First-principles data

| crystal | space group | system | functional | remark | maximum zone-center phonon frequency (no LO-TO splitting) [cm⁻¹] | lab value |
|---|---|---|---|---|---|---|
| AgCuNiSn | #47 | - | PET-OMat-S (machine-learned potential) | without LO-TO splitting | 191 | - |
| Fe3Se | Cmcm | - | GGA-PBEsol | without LO-TO splitting | 289 | - |
| Ga3Al2P4Bi | R3m | - | PET-MAD-S 1.6 (machine-learned potential) | without LO-TO splitting | 453 | - |
| RbCuGeF6 | #149 | - | r²SCAN | without LO-TO splitting | 594 | - |
| hcp magnesium | - | - | GGA-PBEsol | without LO-TO splitting | 253 | highest zone-centre phonon 7.23 THz (hcp, 290 K, Γ3+ mode, from force-constant fit to measured phonon data) |
| C8H12O4 | #2 | at p = 2 GPa | HSE06+D3(BJ) | without LO-TO splitting | 3685 | - |
| In2Au4SbAs | #139 | - | GGA-PBEsol | without LO-TO splitting | 152 | - |
| Ir8Cu | #139 | - | GFN1-xTB (tight binding) | without LO-TO splitting | 151 | - |
| KSrGeO3F | #187 | - | SevenNet-0 (machine-learned potential) | without LO-TO splitting | 786 | - |
| V6RhPd | #200 | - | GGA-PBEsol | without LO-TO splitting | 293 | - |
| BaCa3Te4 | Cmmm | - | GGA-PBEsol | without LO-TO splitting | 202 | - |
| C17Fe5PdO16 | #2 | - | rVV10 | without LO-TO splitting | 2054 | - |
| TiGaPt10P2 | #139 | - | PET-MAD-S 1.6 (machine-learned potential) | without LO-TO splitting | 332 | - |
| SiN2O7 | #176 | - | MACE-MPA-0 (machine-learned potential) | without LO-TO splitting | 933 | - |
| wurtzite SiGe | - | - | GGA-PBEsol | without LO-TO splitting | 404 | Si0.5Ge0.5 (diamond-type random alloy, Fd-3m): highest zone-centre phonon 490 cm⁻¹ (film, 300 K, Raman scattering) |
| InCu2Sb | #11 | - | PET-OMat-S (machine-learned potential) | without LO-TO splitting | 194 | - |
| Ta5Hf4Ni | #123 | - | GGA-PBEsol | without LO-TO splitting | 156 | - |
| Ca2NbO4 | #139 | - | HSE | without LO-TO splitting | 689 | - |
| C7H11NO4 | #4 | at p = 4 GPa | r²SCAN+D3(BJ) | without LO-TO splitting | 3597 | - |
| TiCu2Al | #194 | - | GGA-PBEsol | without LO-TO splitting | 357 | - |
| Ni2Ru3 | #71 | - | SevenNet-l3i5 (machine-learned potential) | without LO-TO splitting | 249 | - |
| Nb2ReS6 | #8 | - | rVV10 | without LO-TO splitting | 385 | - |
| InGa4P4Sb | Cm | - | SevenNet-l3i5 (machine-learned potential) | without LO-TO splitting | 330 | - |
| LiNi2Al | P4/mmm | - | GGA-PBEsol | without LO-TO splitting | 502 | - |
| GdAu2Mg | #225 | - | GGA-PBEsol | without LO-TO splitting | 199 | - |
| SrLi2Ag | Cmcm | - | GGA-PBEsol | without LO-TO splitting | 317 | - |
| Al7P2As3N2 | #160 | - | PET-OMat-S (machine-learned potential) | without LO-TO splitting | 697 | - |
| SnReF6 | #148 | - | SevenNet-l3i5 (machine-learned potential) | without LO-TO splitting | 530 | - |
| InGaCdO4 | #160 | using the InGaZnO4 cell parameters | GGA-PBEsol | without LO-TO splitting | 708 | - |
| Ca2MgNi4Sn3 | #115 | - | SevenNet-0 (machine-learned potential) | without LO-TO splitting | 276 | - |
| Ti3TaCd2C2 | #156 | - | GGA-PBEsol | without LO-TO splitting | 677 | - |
| Fe5Ga2Sn | #139 | - | MACE-MPA-0 (machine-learned potential) | doubtful: it relaxed to a cell whose proportions differ from the given one's by over 8%; without LO-TO splitting | 236 | - |